{"formula": "orthorhombic PbVS₃", "sg": "Cmc2₁, #36", "xc": "OFR2", "largest on-site spin moment [Bohr magnetons]": 0.958}
{"formula": "KNaPuCl6", "sg": "Cm", "case": "+2% biaxial strain in the (001) plane", "xc": "BEEF-vdW", "largest on-site spin moment [Bohr magnetons]": 4.329}
{"formula": "CsGdO2", "sg": "P63/mmc", "case": "+4.5% biaxial strain in the (0001) plane", "xc": "TM", "largest on-site spin moment [Bohr magnetons]": 6.747, "E_strain [meV atom⁻¹]": 44.67, "mean biaxial stress (tension positive) [GPa]": 8.266}
{"formula": "Y2V2O7", "sg": "Fd-3m", "case": "+2.25% biaxial strain in the (111) plane", "xc": "HSE06", "largest on-site spin moment [Bohr magnetons]": 1.011}
{"formula": "rhombohedral Ba₆Ni₅O₁₅", "sg": "R32, #155", "xc": "TASK", "largest on-site spin moment [Bohr magnetons]": 1.648}
{"formula": "BiVF6", "sg": "R-3", "xc": "TASK", "largest on-site spin moment [Bohr magnetons]": 1.970}
{"formula": "cubic Ba₂CrNbO₆", "sg": "Fm3̄m, #225", "case": "+1.6% strain applied along the [111] axis", "xc": "r2SCAN+rVV10", "remark": "not the ground state", "largest on-site spin moment [Bohr magnetons]": 2.761}
{"formula": "tetragonal CuPdFeF₆", "sg": "P4₂nm, #102", "xc": "PBE+U", "largest on-site spin moment [Bohr magnetons]": 4.350}
{"formula": "tetragonal ErZrBi", "sg": "P4/nmm, #129", "case": "at a pressure of 1.5 GPa", "xc": "r2SCAN+SOC", "largest on-site spin moment [Bohr magnetons]": 2.552, "maximum absolute m_orb over all atomic sites [Bohr magnetons]": 1.991}
{"formula": "monoclinic CrRh₂Se₄", "sg": "C2/m, #12", "case": "parallel spin alignment", "xc": "r²SCAN", "largest on-site spin moment [Bohr magnetons]": 2.997}
{"formula": "trigonal Tl₂LiMnH₆", "sg": "P3̄m1, #164", "case": "at a pressure of 2 GPa", "xc": "HSE12s", "largest on-site spin moment [Bohr magnetons]": 1.782}
{"formula": "vacancy-ordered double perovskite K₂OsBr₆", "case": "+2% strain applied along the [111] axis", "xc": "HSE06", "remark": "doubtful: the cells may be in different spin or electronic states, so their differences needn't come from the stated change", "largest on-site spin moment [Bohr magnetons]": 1.620}
{"formula": "rutile VO2", "sg": "P42/mnm", "case": "spins up-down-up-down", "xc": "LDA", "remark": "doubtful", "largest on-site spin moment [Bohr magnetons]": 0.021}
{"formula": "hexagonal CsVCl₃", "sg": "P6₃/mmc, #194", "case": "under biaxial strain of +0.5% in the (0001) plane", "experimental value": "unstrained CsVCl3 (CsNiCl3 type, P63/mmc): ordered moment 1.97 μB (for V)", "xc": "PBEsol+U", "remark": "doubtful", "largest on-site spin moment [Bohr magnetons]": 2.678}
{"formula": "trigonal MgCuZn₄O₆", "sg": "P3, #143", "xc": "HSE06", "largest on-site spin moment [Bohr magnetons]": 0.791}
{"formula": "CaCoS2O8", "sg": "C2/m", "case": "+1% uniaxial strain along [100]", "xc": "PBEsol+U", "largest on-site spin moment [Bohr magnetons]": 2.728}
{"formula": "monoclinic SrCaIrGaO₆", "sg": "Cm, #8", "xc": "PBEsol", "largest on-site spin moment [Bohr magnetons]": 0.895}
{"formula": "Na2CoF2Cl2", "sg": "C2/m", "case": "spins up-up-down-down", "xc": "PBEsol", "largest on-site spin moment [Bohr magnetons]": 2.547}
{"formula": "tetragonal Cs₂RuCl₅Br", "sg": "I4mm, #107", "case": "+1.5% [100] uniaxial strain, lateral dimensions fixed", "xc": "HSE06", "largest on-site spin moment [Bohr magnetons]": 1.658}
{"formula": "orthorhombic Ca₂VO₄", "sg": "Pbam, #55", "case": "ferromagnetically ordered", "xc": "sX-LDA", "largest on-site spin moment [Bohr magnetons]": 1.134}
{"formula": "C6H16CoN10O8", "sg": "P-1", "xc": "HSE06+D3", "largest on-site spin moment [Bohr magnetons]": 2.755}
{"formula": "triclinic CuMnO₂", "sg": "P1̄, #2", "case": "-0.5% strain applied along the [100] axis", "experimental value": "unstrained CuMnO2 (triclinic, magnetically ordered, P-1): ordered moment 3.05 μB (powder, for Mn, earlier neutron diffraction)", "xc": "PBEsol+U", "largest on-site spin moment [Bohr magnetons]": 3.800}
{"formula": "NiOF3", "sg": "C2/m", "xc": "HSEsol", "remark": "doubtful: the run may have ended in a false, metastable or unconverged electronic or spin state", "largest on-site spin moment [Bohr magnetons]": 1.163}
{"formula": "cubic Gd₄NiIn₆Ga₆", "sg": "Im3̄m, #229", "xc": "PBE+U", "largest on-site spin moment [Bohr magnetons]": 6.950}